{"compound": "InSnSb2", "space_group": "Cmmm", "system": "on the lattice of AuSnSb2", "method": "DFT-PBEsol", "remark": "doubtful", "mean Fermi velocity [10⁵ m/s]": 9.254}
{"compound": "Cu2SrO3", "space_group": "No. 59", "system": "uniaxial [001] strain of -1.5%", "method": "HSE12s", "calculated band gap [eV]": 0.00}
{"compound": "SrMn2P2", "space_group": "P-3m1", "method": "DFT-HSE06", "remark": "doubtful: it relaxed to a cell whose proportions differ from the given one's by over 8%; without LO-TO splitting", "top optical phonon [cm-1]": 277}
{"compound": "Ag2Br3Cl", "space_group": "Pm", "method": "rVV10", "lowest optical phonon at the zone centre (negative if imaginary) [cm⁻¹]": 30.52}
{"compound": "La2Cr2O3Se2", "space_group": "I4/mmm", "method": "PET-OMat-S (machine-learned potential)", "remark": "not the ground state", "shear modulus (Hill average) [GPa]": 22.01, "Young's modulus (Hill average) [GPa]": 59.98, "elastic constant C11 [GPa]": 181.7, "elastic constant C12 [GPa]": 63.70, "elastic constant C13 [GPa]": 43.21, "elastic constant C33 [GPa]": 71.37}
{"compound": "Ga2InP3", "space_group": "No. 119", "system": "(001) biaxial strain, ε = +3%", "method": "DFT-r2SCAN", "volume [Å³/atom]": 22.6}
{"compound": "TiSiC2", "space_group": "No. 160", "method": "DFT-HSE06", "mean electron mass [m_e]": 0.80}
{"compound": "TiV3C2Ge2", "space_group": "No. 156", "method": "PET-OMat-S (machine-learned potential)", "shear modulus (Hill average) [GPa]": 109.2, "Young's modulus (Hill average) [GPa]": 270.7, "elastic constant C11 [GPa]": 295.2, "elastic constant C12 [GPa]": 106.3, "elastic constant C13 [GPa]": 114.1, "elastic constant C33 [GPa]": 297.2}
{"compound": "InScYb2O", "space_group": "No. 123", "method": "DFT-PBEsol", "lowest optical phonon at the zone centre (negative if imaginary) [cm⁻¹]": 86.60}
{"compound": "AgYBaS2Se", "space_group": "No. 63", "method": "r²SCAN+rVV10+SOC", "calculated smallest direct gap [eV]": 1.936}
{"compound": "Ga2BN2P", "space_group": "No. 44", "system": "uniaxial [001] strain of +2%", "method": "PET-MAD-S 1.6 (machine-learned potential)", "volume [Å³/atom]": 11.7}
{"compound": "SnSi3", "space_group": "No. 8", "method": "DFT (LDA)", "volume [Å³/atom]": 22.5}
{"compound": "RbCsBr2", "space_group": "No. 187", "system": "1/1 SL", "method": "DFT-r2SCAN", "mean electronic relative permittivity": 2.445, "long-wavelength refractive index (mean over directions)": 1.564, "birefringence (extraordinary less ordinary index)": 0.031}
{"compound": "AuK3C4N4", "space_group": "No. 161", "method": "DFT-PBEsol", "volume [Å³/atom]": 20.0}
{"compound": "Ga4HgP4Se", "space_group": "No. 160", "method": "optB86b-vdW", "remark": "doubtful: it includes the strain energy of another functional's geometry", "energy of formation [eV/atom]": -0.33}
{"compound": "Al4P3As", "space_group": "R-3m", "method": "DFT (LDA)", "density of states within about 0.2 eV of the Fermi level [states/eV per atom]": 0.321}
{"compound": "MgTaGe", "space_group": "P4/nmm", "method": "DFT-HSE06", "remark": "doubtful: it includes the strain energy of another functional's geometry", "energy of formation [eV/atom]": -0.30}
{"compound": "CsCl3", "space_group": "No. 166", "method": "r²SCAN+rVV10+SOC", "volume [Å³/atom]": 30.6}
{"compound": "AuLiO2", "space_group": "No. 12", "method": "DFT (LDA)", "calculated band gap [eV]": 1.23}
{"compound": "RbGeSbBr6", "space_group": "No. 149", "system": "uniaxial [0001] strain of -1%", "method": "optB88-vdW", "remark": "doubtful: it relaxed to a cell whose proportions differ from the given one's by over 8%", "volume [Å³/atom]": 37.2}
{"compound": "In", "space_group": "No. 139", "system": "uniaxial [001] strain of +2%", "method": "BLYP", "volume [Å³/atom]": 31.8, "expt.": "unstrained In (I4/mmm): volume = 25.49 Å³/atom (diffraction)"}
{"compound": "PbSnSSe", "space_group": "R3m", "system": "at 4.5 GPa", "method": "SevenNet-0 (machine-learned potential)", "volume [Å³/atom]": 25.4}
{"compound": "InCuPtHf", "space_group": "No. 216", "method": "DFT (LDA)", "calculated band gap [eV]": 0.00}
{"compound": "CrP", "space_group": "I41md", "method": "DFT-r2SCAN", "lowest optical phonon at the zone centre (negative if imaginary) [cm⁻¹]": 181.5}